{"formula": "Na4Ba5Pd5", "sg": "Pm", "xc": "DFT-PBEsol", "cell volume per atom [Å3/atom]": 32.5}
{"formula": "MnAlSi", "sg": "Fdd2", "case": "no spin", "xc": "DFT-r2SCAN", "cell volume per atom [Å3/atom]": 11.9}
{"formula": "KMgAs", "sg": "P63/mmc", "xc": "DFT-PBE", "cell volume per atom [Å3/atom]": 30.3}
{"formula": "ScPtSn", "sg": "Pnma", "xc": "DFT-r2SCAN", "mass density [g/cc]": 9.99, "energy relative to competing phases [meV per atom]": 82, "cohesive energy of the solid [eV per atom]": 5.35, "electronic DOS g(EF) [per eV per atom]": 0.45}
{"formula": "CdBe4Te5", "sg": "I-4", "xc": "DFT-r2SCAN", "remark": "without LO-TO splitting", "highest phonon wavenumber at q = 0 (without LO–TO splitting) [1/cm]": 468}
{"formula": "chalcopyrite CdSiAs2", "xc": "a fit to the RPA's screening (on r2SCAN's bands)", "range-separation parameter μ [Å⁻¹]": 1.21}
{"formula": "Na2CdSn", "sg": "P63/mmc", "xc": "r2SCAN+rVV10", "mass density [g/cc]": 4.31, "energy relative to competing phases [meV per atom]": -52, "cohesive energy of the solid [eV per atom]": 2.03, "electronic DOS g(EF) [per eV per atom]": 0.07}
{"formula": "ZrNbF8", "sg": "Cmmm", "xc": "DFT-r2SCAN", "mass density [g/cc]": 4.12, "energy relative to competing phases [meV per atom]": 72, "cohesive energy of the solid [eV per atom]": 5.49}
{"formula": "GdU2O6F", "sg": "Aem2", "xc": "the learned potential PET-OMATPES, at its own relaxed structure and not DFT's", "MLIP formation energy (MLIP-relaxed structures) [eV per atom]": -3.696}
{"formula": "Ac2O2Te", "sg": "I4/mmm", "xc": "DFT-r2SCAN", "net spin moment [μB per atom]": 0.00}
{"formula": "Na3Cr5O8", "sg": "P63/mmc", "xc": "r2SCAN+U", "cell volume per atom [Å3/atom]": 10.5}
{"formula": "Hf2VMo3", "sg": "R-3m", "xc": "DFT-PBE", "cell volume per atom [Å3/atom]": 17.6}
{"formula": "TiPdAs", "sg": "P-62m", "xc": "r2SCAN+rVV10", "mass density [g/cc]": 8.11, "energy relative to competing phases [meV per atom]": 31, "cohesive energy of the solid [eV per atom]": 4.94, "electronic DOS g(EF) [per eV per atom]": 0.13}
{"formula": "Ta4FeP", "sg": "P4/mcc", "case": "no spin", "expt.": "Ta4FeP (Nb4CoSi type, P4/mcc): density 14.45 g/cm³ (X-ray density, X-ray diffraction)", "xc": "DFT-r2SCAN", "mass density [g/cc]": 14.39, "cohesive energy of the solid [eV per atom]": 7.02, "electronic DOS g(EF) [per eV per atom]": 0.71}
{"formula": "Li2Cr2Si2O11", "sg": "P1", "case": "compare: mixture", "xc": "PBE against the same mixture", "formation energy from competing phases (GGA-PBE) [meV per atom]": 13}
{"formula": "AgBa2AsO6", "sg": "I4/m", "xc": "DFT-r2SCAN", "formation energy per atom [eV per atom]": -1.79}
{"formula": "MnReI2Cl4", "sg": "C2", "xc": "r2SCAN+U", "largest local moment [μB]": 4.48, "magnetisation μ0M [T]": 0.00, "energy gain of the FM state over the most stable alternative spin configuration [meV per magnetic atom]": -12}
{"formula": "ScBeCH", "sg": "P-6m2", "xc": "r2SCAN+rVV10", "net spin moment [μB per atom]": 0.00}
{"formula": "Ni2Al", "sg": "I4/mmm", "xc": "DFT-r2SCAN", "remark": "the magnetic order is undecided", "largest local moment [μB]": 0.16, "magnetisation μ0M [T]": 0.00, "absolute value of the spin polarization at EF [%]": 0.0, "energy gain of the FM state over the most stable alternative spin configuration [meV per magnetic atom]": -0.9}
{"formula": "PBrCl3", "sg": "P21", "xc": "r2SCAN+D4", "mass density [g/cc]": 2.42}
{"formula": "LiNiO2", "sg": "C2/m", "xc": "r2SCAN+rVV10", "cell volume per atom [Å3/atom]": 8.2}
{"formula": "KLiBe2H6", "sg": "I4/mmm", "xc": "DFT-HSE06", "calculated electronic band gap [eV]": 4.15}
{"formula": "CsBiF6", "sg": "R-3m", "expt.": "CsBiF6 (R-3): volume 18.78 Å³/atom (diffraction)", "xc": "DFT-PBE", "cell volume per atom [Å3/atom]": 21.8}
{"formula": "Pd4Bi", "sg": "I4/m", "xc": "DFT-PBE", "bulk modulus B0 [GPa]": 134}